DFT results

PBEsol run on Pt3Nb, (100) thin film, approximately 9 Å thick, with Ni on the outermost Pt sites finished: work function φ = 4.6 eV
PBEsol run on C15 Fe2Yb (Fd-3m), neutral antisite Fe on the Yb sublattice (FeYb), cell size N_atoms = 24 finished: mean outward displacement of first-shell atoms from the defect site = -0.066 Å, maximum host-atom displacement = 0.069 Å
PBEsol+DMFT run on cubic zirconium(IV) nitride, Rh substituting for Zr (RhZr), 16.7% Rh substitution finished: maximum long-time d-shell magnetic moment in the paramagnetic phase = 0.305 Bohr magnetons, highest instantaneous on-site magnetic moment of the d electrons = 1.349 Bohr magnetons
r2SCAN run on Ga4InP4As(11-20) slab (R3m), 7.9 Å thick finished: calculated band gap = 1.5 eV
HSE06 run on MgSc4PtCu2 (R-3m), (10-10) surface, 6.7 Å film finished: average DOS within approximately ±0.2 eV of the Fermi level = 0.611 states/eV per atom
rVV10 run on MgBrAt (C2/m) finished: frequency of the lowest Γ-point optical mode (negative values denote imaginary frequencies) = 43.53 cm^-1
r2SCAN run on Ga2CuPd3 (Ibam) finished: heat of formation = -0.5 eV per atom
PBEsol run on Fe5Ir (P4/mmm) finished: cell volume per atom = 11 Å³/atom
HSE06 run on ScYRb2S4 (P-3m1) finished: heat of formation = -2.0 eV per atom
r2SCAN+rVV10 run on Sc3SiSe(100) slab (P21/m), 14.9 Å thick finished: work function φ = 3.1 eV
HSE06 run on CdMg3Ba4 (Im-3m) finished: cell volume per atom = 42 Å³/atom
PBEsol run on Ga2Pd2ScLa, (10-10) thin film, approximately 12 Å thick, with Zn on the outermost Ga sites finished: work function φ = 4.2 eV
PBEsol run on MnCs2Cl4Br2 (I4/mmm) (remark: doubtful) finished: hole eff. mass (directional harmonic avg.) = 1.409 m_0
PET-OMAD-S (machine-learned potential) run on In5GaAl2N2P6 (Cm) finished: Voigt–Reuss–Hill shear modulus = 36.62 GPa, E_VRH = 95.44 GPa, frequency of the highest optical mode at Γ in the computed cell = 561.1 cm^-1, ΔH_mix relative to Ga3AlNP3 (R3m) and In3AlNP3 (R3m) = -22.57 meV/atom, Poisson's ratio (Voigt–Reuss–Hill average) = 0.303, Vickers hardness (empirical model) = 5.530 GPa
PBEsol run on ZrVRh6 (P4/mmm) finished: average DOS within approximately ±0.4 eV of the Fermi level = 0.768 states/eV per atom
PBEsol run on CrW4VN6 (P3m1) finished: average DOS within approximately ±0.4 eV of the Fermi level = 0.555 states/eV per atom
HSE06 run on Mg2ScPd2 (P-3m1), (10-10) surface, 11.7 Å film finished: work function φ = 3.8 eV
PBEsol run on AlB2-type Zn2Sc finished: elastic Debye temperature θ_D = 404.0 K
r2SCAN run on YZnNiGe2 (I-4m2), Hf substituting for Y, 1 in 5 finished: energy of substitution = 1.9 eV
LDA run on Ba3FeN3 (P63/m), Cl substituting for N, 1 in 12 (remark: doubtful: it includes the strain energy of another functional's geometry) finished: energy of substitution = -0.3 eV
r2SCAN+D3(BJ) run on Ga2S5 (C2/m) finished: heat of formation = -0.5 eV per atom
HSE06 run on CuAuZr(100) slab (I4mm), 3.4 Å thick (remark: doubtful: it includes the strain energy of another functional's geometry) finished: specific surface energy = 1.8 J/m²
LDA run on Al2BP2As (P3m1), Sb substituting for P (SbP) (next to 1 B), substituted fraction x = 1/18 (remark: doubtful: it includes the strain energy of another functional's geometry) finished: energy of substitution = 2.1 eV
LDA run on cubic barium calcium tungstate(110) slab, 11.8 Å thick finished: calculated band gap = 2.8 eV; vs experiment: bulk Ba2CaWO6 (I4/m): optical gap = 3.6 eV (at room temperature, from the onset of optical absorption)
r2SCAN run on Al4Ni3Ru(110) slab (P4/mmm), 4.2 Å thick finished: ⟨d_NN⟩ = 2.448 Å, extent of the slab's atomic coordinates along the surface normal = 2.249 Å, minimum interatomic distance = 2.426 Å
r2SCAN run on Al5Ba3 (P63/mmc) finished: average DOS within approximately ±0.4 eV of the Fermi level = 0.427 states/eV per atom
LDA run on FeTaSi(100) slab (Pnma), 9.2 Å thick (remark: doubtful: it includes the strain energy of another functional's geometry) finished: specific surface energy = 3.9 J/m²
PBEsol+SOC run on Fe3MnHf4(110) slab (P4/mmm), 4.4 Å thick finished: calculated band gap = 0.0 eV
HSE06 run on palladium diselenide (P21/c) finished: calculated maximum gap around the Fermi energy = 0.584 eV, calculated electronic gap between occupied and empty levels = 0.584 eV; vs experiment: PdSe2 (Pbca): band gap = 0.4 eV (powder, resistivity)
PBEsol run on CdZnMgS2Se (Cc) finished: strong-absorption onset (α = 10 μm⁻¹) = 3.408 eV, reflectance R at λ = 589 nm = 22.80 %, n(589 nm) = 2.817, k at 589 nm = 0.165, n(193 nm) = 2.238, k at 193 nm = 1.857
TM run on chromium gallium carbide MAX phase finished: average DOS within approximately ±0.4 eV of the Fermi level = 0.872 states/eV per atom
PBEsol+DMFT run on NiCo2Fe3(110) slab (P4mm), 5.2 Å thick finished: maximum long-time d-shell magnetic moment in the paramagnetic phase = 2.581 Bohr magnetons, highest instantaneous on-site magnetic moment of the d electrons = 2.784 Bohr magnetons